DFT results

crystal, symmetry, system, functional, result, experimental value
Sr₂PtH₄, "I4/mmm, no. 139", -, LDA, calculated direct band gap 1.318 eV, -
TiSi₃C₄, "Amm2, no. 38", +1% biaxial strain in the (001) plane, M08-SO, calculated direct band gap 5.112 eV, -
La₂Se₃, "C2/c, no. 15", -, GW (G₀W₀@r2SCAN), calculated direct band gap 3.154 eV, La2Se3 (I-43d): band gap 2.3 eV
SiC, P3m1, -3% uniaxial strain along [11-20], HSE, calculated direct band gap 3.670 eV; strain energy Es 15.21 meV atom⁻¹; uniaxial stress (tension positive) -16.11 GPa, "unstrained SiC (cubic, F-43m): smallest direct gap 6.0 eV (300 K)"
Sc₃Se₂SF₃, "R32, no. 155", -, DSH+SOC, calculated direct band gap 2.156 eV, -
MgCdS2, I41/amd, -, r²SCAN, calculated direct band gap 2.048 eV, -
LiHfPtTl, F-43m, -, LDA, calculated direct band gap 1.923 eV, -
calcium ferrite-type SrIn₂O₄, -, +1.6% biaxial strain in the (001) plane, HSE, calculated direct band gap 3.377 eV, "unstrained SrIn2O4 (tunnel structure, Pnma): band gap 3.6 eV"
Al₂BAs₃, "Imm2, no. 44", +1% biaxial strain in the (100) plane, HSE, calculated direct band gap 1.739 eV; strain energy Es 2.661 meV atom⁻¹; mean in-plane stress σ∥ (positive = tensile) 2.174 GPa, -
zinc-blende BP, -, -, LDA, calculated direct band gap 3.438 eV, "BP (F-43m): smallest direct gap 4.25 eV (film, photo- and electroreflectance)"
ordered Sc₁.₅In₀.₅YN₃, "P3m1, no. 156", -, HISS, calculated direct band gap 2.656 eV, -
SbSBr, P3m1, on the lattice of InSBr, SG4, calculated direct band gap 1.235 eV, unstrained SbSBr (Pnma): optical gap 2.22 eV (optical absorption)